Simulation summary

Calculations on W₂Nb₂SeS₃Te₄ (space group No. 156) with rVV10 yield a formation enthalpy of -0.5 eV per atom.
Calculations on a neutral missing Ge atom (VGe) (site 4 of 7) in Sn₅Ge₁₁ (space group No. 25) (supercell of 32 atoms) with PBEsol yield a mean radial shift ⟨Δr⟩ of the defect's first neighbours (negative if inward) of -0.478 Å and a largest displacement of a host atom of 0.720 Å.
Calculations on Ga substituting for Si (site 1 of 4) in Ti3IrSi4 (space group Pm) (25% Ga) with PBEsol (remark: doubtful: the average over energy may be far from the value at the Fermi level itself, and can even change the other way) yield a DOS within ~0.4 eV of EF of 0.527 states/eV per atom.
Calculations on MgZn₃O₄ (space group No. 38) with r2SCAN yield a formation enthalpy of -1.9 eV per atom.
As measured, the (110) surface of GaSb (F-43m) has an electron affinity of 4.06 eV (single crystal, (110) face, photoelectric threshold minus gap). With PBEsol+D3(BJ), we obtain for GaSb (110) (d_slab = 6.5 Å) an electron affinity (EA) of 4.5 eV.
As measured, SrSi2 (P4332) has a volume of 23.04 Å³/atom (diffraction). Calculations on SrSi2 (space group Fddd) with PET-OMAD-S (machine-learned potential) yield an average volume per atom of 22 Å3/atom.
Calculations on SnGeSeTe (space group No. 11) with rev-vdW-DF2 yield a mean spacing of neighbouring layers of 5.719 Å.
With r2SCAN, we obtain for β′-TiNi₂Al (110) (d_slab = 6.3 Å) (remark: doubtful: it includes the strain energy of another functional's geometry) a surface energy γ of 2.0 J m-2.
Measurements on SiO2 (P3221) find a formation enthalpy of -3.1471 eV/atom (alpha quartz). Calculations on alpha-quartz SiO₂ (space group No. 154) with PBE (remark: doubtful: it includes the strain energy of another functional's geometry) yield a formation enthalpy of -2.8 eV per atom.
With PBEsol, we obtain for YScN₂ (space group No. 12) an average volume per atom of 13 Å3/atom.
With PBEsol, we obtain for the (110) surface of chalcopyrite AgInSe2 (space group I-42d) (8.6 Å film) an electron affinity (EA) of 4.6 eV.
Calculations on the (001) surface of HfNF (space group P-1) (10.6 Å film) with PBE yield an ionization potential (IP) of 5.2 eV.
With PBE, we obtain for Mg₃ZnO₄ (112̄0) (space group No. 166) (d_slab = 7.6 Å) a calculated lowest direct band-gap energy E_dir of 1.305 eV.
With PBEsol, we obtain for Al-site Ga (GaAl) in AlN (1-in-36 doping, with +2.4% equibiaxial strain parallel to (0001)) a cell parameter a of 3.189 Å, a lattice parameter c of 4.915 Å, a ⟨dNN⟩ (dopant site, 4-fold coordination) of 1.964 Å and a per-atom volume change ΔV/V0 of 0.205 %.
With LDA, we obtain for zinc-blende SiGe (space group No. 216) a maximum zone-centre vibrational frequency of the computational cell of 416.6 cm^-1 and an enthalpy of mixing ΔH_mix with respect to pure Fd3̄m silicon and Fd3̄m germanium of 15.24 meV atom⁻¹.
Calculations on Cu-site Ag (AgCu) in Cu₂In₂SeS₃ (space group No. 5) (1 of 8 replaced) with PBEsol yield a cell parameter a of 12.55 Å, a lattice parameter b of 5.580 Å, a lattice parameter c of 5.583 Å, a ⟨dNN⟩ (dopant site, 4-fold coordination) of 2.506 Å and a per-atom volume change ΔV/V0 of 1.684 %.
With r2SCAN, we obtain for MgCdZnO₃ (space group No. 156) a calculated largest Eg near the Fermi energy of 0.430 eV and a calculated electronic gap between occupied and empty levels of 0.430 eV.
With r2SCAN, we obtain for CdHgSSe (112̄0) (space group No. 160) (d_slab = 8.5 Å) an average nearest-neighbor distance of 2.521 Å, a film thickness t from the outermost nuclear positions of 6.948 Å and a min. internuclear distance of 2.471 Å.
With PBEsol, we obtain for Ti₂SiGe (010) (space group No. 187) (d_slab = 5.2 Å) a DOS within ~0.2 eV of EF of 0.931 states/eV per atom.
Calculations on SnGeS₂ (space group No. 11) with rev-vdW-DF2 yield a cell parameter a of 4.305 Å, a lattice parameter b of 3.857 Å, a lattice parameter c of 11.02 Å, a ρ_calc of 4.636 g/cm^3, an average nearest-neighbor distance of 2.520 Å and a β angle of the conventional unit cell of 90.31 degrees.
Calculations on Cd-site Al (AlCd) in CdZnTe₂ (space group No. 160) (doped with 14.3% aluminum) with PBE+D3(BJ) yield a calculated largest Eg near the Fermi energy of 0.789 eV and a calculated electronic gap between occupied and empty levels of 0.000 eV.
With PBE, we obtain for TiTaAl₆ (space group No. 65) a DOS within ~0.4 eV of EF of 0.316 states/eV per atom.
Calculations on a neutral missing Zn atom (VZn) in MgZnO₂ (space group No. 115) (pure-element reservoirs, 32-atom supercell) with LDA yield an E_f of 6.5 eV.
As measured, TlPbI3 (Cmcm) has a volume of 40.81 Å³/atom (diffraction). With AM05, we obtain for TlPbI₃ (space group No. 63) an average volume per atom of 41 Å3/atom.
Calculations on ZrTiGe₂Si₂ (100) (space group No. 5) (d_slab = 10.9 Å) with LDA yield a work function of 4.3 eV.
When LaNbO4 (C2/c) is measured, the volume is 13.95 Å³/atom (diffraction). Calculations on LaNbO₄ (space group No. 88) with PBEsol yield an average volume per atom of 14 Å3/atom.
Calculations on a neutral missing O atom (VO) (site 3 of 3) in TiSi₃O₈ (space group No. 12) (supercell of 36 atoms) with HSE06 yield a calculated largest Eg near the Fermi energy of 3.276 eV and a calculated electronic gap between occupied and empty levels of 0.234 eV.
In the lab, HfC (phase not stated) shows a mean surface energy of 2.13 J/m² (1723 K, multiphase equilibrium). With PBE, we obtain for rock-salt HfC (110) (d_slab = 6.5 Å) (remark: doubtful: it includes the strain energy of another functional's geometry) a surface energy γ of 3.6 J m-2.
Experiment gives SiC (P63mc) a band gap of 3.2 eV (2H). Calculations on wurtzite SiC with HSE06 yield a calculated E_gap of 3.2 eV.
Calculations on a sheet of MoS₂ with HSE06 yield an ionization potential (IP) of 6.3 eV.
With HSE06@PBE, we obtain for a neutral missing S atom (VS) (site 3 of 3) in Mo₄Se₅S₃ (space group No. 8) (supercell of 24 atoms) a calculated largest Eg near the Fermi energy of 0.733 eV and a calculated electronic gap between occupied and empty levels of 0.733 eV.
With PBEsol, we obtain for MgCd₂ZnO₄ (112̄0) (space group No. 156) (d_slab = 8.5 Å) a surface energy γ of 0.8 J m-2.